Calculated properties

formula, space group, system, functional, remark, result, measured
ordered Fe₃Ga₀.₅In₀.₅, P4/mmm, on the lattice of Fe6GaAl, HSE12s, -, density of states within about 0.2 eV of the Fermi level 0.394 states/eV per atom; spin polarisation near the Fermi level -37.79 %; largest spin moment on one atom 3.247 μB, -
ordered Ba₀.₅Sr₀.₅Cd, R3m, -, HSEsol, -, density of states within about 0.2 eV of the Fermi level 0.690 states/eV per atom; mean Fermi velocity 4.070 10⁵ m/s, -
C₈H₂₀Cu₂I₂N₄S₄, P-1, at 1 GPa, r²SCAN+D3(BJ), doubtful: the cell may not be fully relaxed, mean electron effective mass 8.28 m_e, -
Pu₂O₂Se, P-3m1, -, r²SCAN, -, net magnetic moment 2.0 μB/atom, -
C₈H₆F₃NO, P-1, at 3 GPa, HSE06+D3(BJ), -, calculated band gap 4.2 eV, -
NiSi, Pmmn, -, GGA-PBEsol, -, reflectance at 589 nm 53.27 %; refractive index at 589 nm 3.446; extinction coefficient at 589 nm 3.120; refractive index at 193 nm 1.758; extinction coefficient at 193 nm 2.740, "NiSi (Pnma): refractive index = 2.039 (at 400 nm, polycrystalline film)"
Bi₃AgO₆, P2/m, -, MACE-MPA-0 (machine-learned potential), -, shear modulus (Hill average) 23.91 GPa; Young's modulus (Hill average) 65.28 GPa; Poisson's ratio (Hill average) 0.365; longitudinal speed of sound in a polycrystal 3.608 km/s; transverse speed of sound in a polycrystal 1.665 km/s; elastic Debye temperature 221.6 K, -
VSe, Cmcm, -, WC, -, largest spin moment on one atom 2.164 μB, -
C₂₈H₁₈N₆, P-1, at 1.5 GPa, rVV10, -, volume 9 Å³/atom, "C28H18N6 (P-1) at ambient pressure: volume = 10.11 Å³/atom (273 K, diffraction)"
ScCuOTe, P4/nmm, -, MACE-MPA-0 (machine-learned potential), -, formation energy -1.8 eV/atom, -
monoclinic TaBiBa₂O₆, -, -1% uniaxial strain along [100], GGA-PBEsol, -, "energy relative to the unstrained cell 0.885 meV/atom; uniaxial stress, positive in tension -1.687 GPa", -
L12 Sn₃La, -, -, r²SCAN, -, density of states within about 0.4 eV of the Fermi level 0.560 states/eV per atom; highest zone-centre vibration of the computed cell 141.9 cm⁻¹, -
Pb₂IrU, Immm, -, GGA-PBEsol, -, formation energy 0.2 eV/atom, -
AlNi₇, Fm-3m, -, revTPSS, doubtful: it includes the strain energy of another functional's geometry, formation energy -0.2 eV/atom, -
ordered SnS₁.₅Se₀.₅, -, ultrathin sheet, r²SCAN-L, -, hole mass (harmonic mean over directions) 0.388 m_e, -
Hg₆PbZnSe₈, Pm, -, PET-OMAD-S (machine-learned potential), -, volume 29 Å³/atom, -
NiTeBr, R3m, on the lattice of RhTeBr, LDA, -, net magnetic moment 0.0 μB/atom, -
KHgBr3, Pm-3m, -, TPSS, doubtful: it includes the strain energy of another functional's geometry, formation energy -1.0 eV/atom, KHgBr3 (phase not stated): formation enthalpy = -550.2 kJ/mol
Sn₃Ti₂S₅Se₅, Cm, -, rev-vdW-DF2, -, volume 23 Å³/atom, -
Yb2O2S, P-3m1, at 3 GPa, GGA-PBEsol, doubtful, mean electron effective mass 0.63 m_e, -
Rh₄Y₃CeP₄, C2, "+2% biaxial strain in the (001) plane, other dimensions held", r²SCAN, -, "energy relative to the unstrained cell 14.60 meV/atom; mean in-plane stress, positive in tension 5.981 GPa", -
Pd₅IrSi₃, I-4m2, -, BEEF-vdW, -, volume 16 Å³/atom, -
MgSnSSe, -, "ultrathin sheet, +1.5% biaxial strain in its plane", r²SCAN, -, mean electron effective mass 0.23 m_e, -
Cu₃MoTe₄, P-43m, -, HSE, -, elastic constant C44 16.04 GPa, -
HgAuTi₄C₂, P-6m2, -, r²SCAN, -, density of states within about 0.2 eV of the Fermi level 0.621 states/eV per atom, -
AlY₄As₅, I4/m, -, PET-OMAD-S (machine-learned potential), -, volume 23 Å³/atom, -
β-SnSe, Cmcm, "+3% biaxial strain in the (001) plane, other dimensions held", M06-SX, -, calculated band gap 1.0 eV, "unstrained SnSe (orthorhombic (GeS-type, Pnma)): band gap = 0.99 eV (single crystal, 20 K, x-polarised optical absorption)"
Sn₃Co₁₂Cr, P4/mmm, -, r²SCAN, -, net magnetic moment 1.2 μB/atom, -
Cu₄W, I4/m, -, SevenNet-l3i5 (machine-learned potential), -, lowest optical phonon at the zone centre (negative if imaginary) 145.5 cm⁻¹, -
ordered PbS₀.₆₂₅Se₀.₃₇₅, C2/m, C2/m order with 38% unlike pairs, PET-OMat-S (machine-learned potential), -, formation energy -0.6 eV/atom, -
Au₇Co, Fm-3m, -, r²SCAN, not the ground state, density of states within about 0.2 eV of the Fermi level 0.309 states/eV per atom; spin polarisation near the Fermi level -4.93 %; largest spin moment on one atom 2.112 μB, -
C₇H₅N, Pc, -, HSE06+D3, -, lattice constant a 3.879 Å; lattice constant b 5.917 Å; lattice constant c 12.07 Å; density 1.245 g/cm³; mean distance to the nearest neighbour 1.135 Å; β of the conventional cell 96.88 °, "a = 3.829, b = 6.033, c = 12.139 Å (single crystal, 135 K, single-crystal X-ray diffraction, on the paper's own axes)"